Computed values

scandium orthoaluminate (space group R-3) by DFT-LDA → static dielectric constant 14.8
BeCdSn2P4 (space group I-4) by DFT (PBE) (remark: doubtful) → static dielectric constant 14.7
BaTe2O6 (space group Cmcm) by DFT (PBEsol) → static dielectric constant 34.3; vs experiment: static permittivity = 21 (ceramic, at microwave frequency)
AlBN2 (space group Pmc21) by r2SCAN meta-GGA → static dielectric constant 10.7
ScInAlGaN4 (space group P2/m) by DFT (PBEsol) (remark: doubtful) → static dielectric constant 44.7
InAlO3 (space group R3c) by DFT (PBE) → static dielectric constant 14.2
CaCdF4 (space group P4/mmm) by DFT (PBE) → static dielectric constant 9.4
potassium azide (space group C2/m) by DFT (PBEsol) → static dielectric constant 4.5; vs experiment: KN3 (I4/mcm): static permittivity = 6.9
Li8SiGeO8 (space group Amm2) by DFT (PBE) → static dielectric constant 7.4
zinc-blende ZnS (space group F-43m) by DFT (PBE) → static dielectric constant 9.3; vs experiment: static permittivity = 8.3 (sphalerite, at 10^12 Hz)
K2Bi2SnS6 (space group P-31m) by DFT-LDA → static dielectric constant 22.7
Na2ZnS2 (space group Ibam) by DFT (PBEsol) → static dielectric constant 11.5
wakefieldite (yttrium vanadate) by DFT (PBEsol) → static dielectric constant 11.5; vs experiment: static permittivity = 9.9 (polycrystal, microwave dielectric measurement)
Mg5CdS6 (space group P31m) by DFT (PBEsol) → static dielectric constant 7.1
Mg6TeSe5 (space group P31m) by DFT (PBEsol) → static dielectric constant 7.5
KNa3Te2O6 (space group P-3) by DFT (PBEsol) → static dielectric constant 12.5